DFT-PBEsol predicts that Te (R-3) (remark: doubtful: it relaxed to a cell whose proportions differ from the given one's by over 8%) has a volume of 32.8 Å³ per atom. In the lab, Te (P3121) shows a volume of 33.94 Å³/atom (diffraction). rVV10 predicts that Mo2ReS5Te (Cm) has a density of states within about 0.4 eV of the Fermi level of 0.362 states/eV per atom, a shear modulus (Hill average) of 26.64 GPa, a Young's modulus (Hill average) of 67.22 GPa and a Poisson's ratio (Hill average) of 0.262. DFT-PBEsol gives ordered In0.2Ga0.8P (R3m) (+1% [0001] uniaxial strain) an energy relative to the unstrained cell of 0.974 meV/atom and a uniaxial stress, positive in tension of 1.478 GPa. DFT-PBEsol gives Hf2CuH2 (I4/mmm) (fixed Hf2PdH2 cell) a resistivity times mean free path, ρλ (along c) of 12.69 10⁻¹⁶ Ω m². PET-MAD-S 1.6 (machine-learned potential) gives BaCaPt2N2 (P-4m2) a shear modulus (Hill average) of 42.51 GPa, a Young's modulus (Hill average) of 112.6 GPa, an elastic constant C11 of 284.8 GPa, an elastic constant C12 of 83.04 GPa, an elastic constant C13 of 53.50 GPa and an elastic constant C33 of 115.8 GPa. hybrid DFT (HSE06) predicts that Rb2NbSeBr3Cl2 (Fmm2) has a computed smallest direct gap of 2.415 eV. PET-OMat-S (machine-learned potential) gives Cd3Hg3Se5Te (P3m1) ((10-10) in-plane biaxial strain of -1%) (remark: without LO-TO splitting) a top optical phonon of 177 cm⁻¹. r2SCAN+D3(BJ) gives Ba2Mg2O2SeTe (P3m1) a lowest optical phonon at the zone centre (negative if imaginary) of 50.26 cm⁻¹, a mean electronic relative permittivity of 4.268, a long-wavelength refractive index (mean over directions) of 2.066 and a birefringence (extraordinary less ordinary index) of -0.116.